Crystal & Space group & Case & Functional & Remark & Calculated band-gap energy [eV] & lab value \\
\hline
C4H8N2O3 & P2_1, No. 4 & at 3 GPa & DD-r2SCANH & - & 8.09 & C4H8N2O3 (P21) at ambient pressure: optical gap 4.95 eV (powder, 300 K, optical absorption onset) \\
Ba3Zn4Ge2 & C2/m & - & WC & - & 0.00 & - \\
PtCuI6 & C2/m, No. 12 & - & PBEsol+DMFT & - & 0.00 & - \\
HgPb4S5 & R-3m, No. 166 & - & hybrid DFT (HSE06) & - & 1.05 & - \\
BaV3O8 & C2/m & on the lattice of CaV3O8 & DFT (r2SCAN) & - & 0.40 & - \\
Al3Mn4Hf2 & P-3m1, No. 164 & - & PBEsol+DMFT & - & 0.00 & - \\
WTa2SiC4 & P3m1, No. 156 & - & DFT (r2SCAN) & - & 0.00 & - \\
C22H2F10O2S3 & P-1 & - & HISS & - & 2.74 & - \\
Au6Cu2Zn & Fmmm & - & HSE12s & doubtful: it relaxed to a cell whose proportions differ from the given one's by over 8% & 0.00 & - \\
C10H8Br2F2N2Ni & P-1, No. 2 & at 0.5 GPa & rVV10 & - & 1.16 & - \\
YCu2BiO2Se2 & Cmm2 & at 10 GPa & hybrid DFT (HSE06) & - & 2.29 & - \\
ordered PuAs0.75P0.25 & Pm-3m, No. 221 & +1% biaxial strain in the (001) plane & optB86b-vdW+SOC & - & 0.00 & - \\
NbW4V5 & P4/mmm & on the lattice of NbW4Mo5 & DFT (r2SCAN) & - & 0.00 & - \\
SnSeTe & P1, No. 1 & on the lattice of GeSeTe & r2SCAN+rVV10 & - & 0.32 & - \\
SnCaTeO6 & P312, No. 149 & +1% uniaxial strain along [1-100] & hybrid DFT (HSE06) & - & 4.60 & - \\
ordered Al2.5Ga0.5P0.5Sb1.5Bi & Cm, No. 8 & - & LAK & - & 0.68 & - \\
Ag5Se2Cl & C2/m, No. 12 & - & QSGW & - & 2.26 & - \\
Ge3S4Te2 & P3m1, No. 156 & +1% biaxial strain in the (0001) plane, other dimensions held & r2SCAN-L & - & 0.00 & - \\
C6H3Cl3 & C2/c, No. 15 & -2.4% biaxial strain in the (001) plane, other dimensions held & GW (G₀W₀@r2SCAN) & - & 6.21 & - \\
Sn3AuBa & I4mm, No. 107 & -1% biaxial strain in the (001) plane & hybrid DFT (HSE06) & - & 0.00 & - \\
Hg2MgZnSe4 & Aem2 & - & DFT (r2SCAN) & - & 0.66 & - \\
AlLiSiGeO6 & P2, No. 3 & +1% biaxial strain in the (010) plane, other dimensions held & GW (G₀W₀@HSE06) & - & 7.90 & - \\
RhCo5Mo2 & Amm2, No. 38 & +2% biaxial strain in the (010) plane & DFT (PBEsol) & - & 0.00 & - \\
BaAl2O4 & P6322 & +2.4% uniaxial strain along [0001], other dimensions held & WC & - & 3.95 & BaAl2O4 (P63): optical gap 6.5 eV (roughly, at 10 K, by ultraviolet excitation spectroscopy, on a powder) \\